Ba2AuP (R3m), (11-20) surface, 4.6 Å film / r2SCAN / electron affinity: 1.72 eV
TiHfSSe3 (Pm), ultrathin sheet, 2 layers / HSE06+D3(BJ) (remark: doubtful: this k-mesh is coarse for a metal) / electron affinity: 5.22 eV
Hg2Cd2MgSe5(100) surface (I-4m2), 4.3 Å film / WC / electron affinity: 3.92 eV
BiTe2 (C2/m), sheet, 3 layers / PBEsol+D3(BJ) / electron affinity: 4.04 eV
La2SrS2F4(100) surface (I4/mmm), 4.0 Å film / PBEsol / electron affinity: 2.18 eV
Al2Ga3P3Sb2(100) surface (Imm2), 8.1 Å film / r2SCAN / electron affinity: 4.09 eV
TiBaF6, (11-20)-oriented film, about 7 Å thick / PBEsol / electron affinity: 4.37 eV
Re2SeTe3 (P-1), ultrathin sheet, 1 layer / rev-vdW-DF2 / electron affinity: 3.78 eV
BaZrPd2Sb2 (P-3m1), (11-20) surface, 4.6 Å film / PBEsol / electron affinity: 3.80 eV
MgBi2Te4, sheet / HSE06 / electron affinity: 3.94 eV
Zn4HgSe2Te3(11-20) surface (R3m), 6.3 Å film / r2SCAN / electron affinity: 3.67 eV
rock-salt KBr(001) surface, 16.4 Å film / PBEsol+D3(BJ) / electron affinity: 0.92 eV [experiment: KBr (Fm-3m): electron affinity = 0.9 eV (published photoelectric threshold minus luminescence-excitation gap)]
GeP (R3m), ultrathin sheet, 1 layer / BEEF-vdW / electron affinity: 4.54 eV
SrS3(100) surface (Aea2), 6.7 Å film / r2SCAN / electron affinity: 3.43 eV
SbS2, Bi substituting for S (next to 1 Sb) in a sheet, 1 in 20 / HSE03 (remark: doubtful: the cells may differ in a second way, such as a distortion that only some of them made, so their differences needn't come from the stated change) / electron affinity: 4.59 eV
Sn4CdSe5(100) surface (I4/m), 9.3 Å film / r2SCAN / electron affinity: 3.64 eV
GaInSe3 (Cmc21), ultrathin sheet, 1 layer / rVV10 / electron affinity: 5.15 eV
In2CdCu2Se5(010) surface (Cm), 8.3 Å film / HSE12 / electron affinity: 4.08 eV
NbRbS3(010) surface (Cmc21), 12.2 Å film / HSEsol / electron affinity: 4.62 eV
ScSeS (P-1), (010) surface, 9.6 Å film / HSE06 / electron affinity: 3.73 eV
BiSc2SbTe6 (Pm), ultrathin sheet, 1 layer / LDA (remark: doubtful) / electron affinity: 3.77 eV
ReSc6O12(10-11) surface (R-3), 11.7 Å film / r2SCAN / electron affinity: 4.50 eV
NiTa2O6 (P42/mnm), (100) surface, 7.1 Å film / HSE12s / electron affinity: 4.68 eV
TiTa2O6(001) surface (P42/mnm), 4.4 Å film / PBEsol / electron affinity: 3.45 eV
CaZnGe (P63/mmc), (11-20) surface, 4.2 Å film / HSE12 / electron affinity: 2.96 eV
PbGeI4 (C2/m), ultrathin sheet, 3 layers / HSE06 / electron affinity: 3.68 eV
CoCs3H6(110) surface (Fm-3m), 6.2 Å film / r2SCAN / electron affinity: 0.77 eV
Ba4P2O(110) surface (Cmce), 13.0 Å film / r2SCAN / electron affinity: 1.23 eV
IrRuBaGe2(100) surface (I-4m2), 8.5 Å film / HSE06 / electron affinity: 3.68 eV
Mg2CaP2O8(10-11) surface (P-3), 7.7 Å film / HSE06 / electron affinity: 1.62 eV
PdCl2, neutral Pd-on-Cl antisite in a sheet, 36-atom cell / PBEsol (remark: doubtful) / electron affinity: 5.74 eV
GaTeSiAs (P3m1), ultrathin sheet, 4 layers / GAM (remark: doubtful) / electron affinity: 4.85 eV